DFT results

ScPt5Al2 [I4/mmm] by DFT-PBEsol => stiffness matrix element C33 292.4 GPa, stiffness matrix element C44 112.0 GPa, Voigt-Reuss-Hill Poisson ratio ν_VRH 0.312, longitudinal sound speed in the polycrystalline material 4.740 km s⁻¹, aggregate shear-wave velocity VS 2.478 km s⁻¹, Debye temperature from elastic constants 335.8 K
GaAlN2 [P4/mmm], at 12 GPa by hybrid DFT (HSE06) => atomic volume 8.4 A^3/atom
SnAs2Te4 [R-3m] by r2SCAN+rVV10 (remark: doubtful: the gap is so narrow that the bands may be inverted) => hole conductivity effective mass (directional harmonic mean) 0.118 m_0
PtAl4Si [P4/mmm] by PET-OMat-S (machine-learned potential) => stiffness matrix element C44 52.44 GPa, Voigt-Reuss-Hill Poisson ratio ν_VRH 0.320, longitudinal sound speed in the polycrystalline material 5.222 km s⁻¹, aggregate shear-wave velocity VS 2.689 km s⁻¹, Debye temperature from elastic constants 344.2 K
Be2Zn2S3Se [Pm] by hybrid DFT (HSE06) => calculated band gap 3.67 eV
Ta2Se [P4/nmm] by revTPSS => atomic volume 18.7 A^3/atom [experimental value: volume 18.67 Å³/atom (diffraction)]
CaAgSeI [R-3m] by r2SCAN+D3(BJ) => hole conductivity effective mass (directional harmonic mean) 0.954 m_0
Ag2CdSiSe2S2 [Pc] by hybrid DFT (HSE06) => calculated density 4.965 g/cm3, mean nearest-neighbor separation 2.328 Å, a-axis lattice constant 6.740 Å, lattice parameter b 7.273 Å, cell length c 10.35 Å, cell angle beta (conventional cell) 130.3 °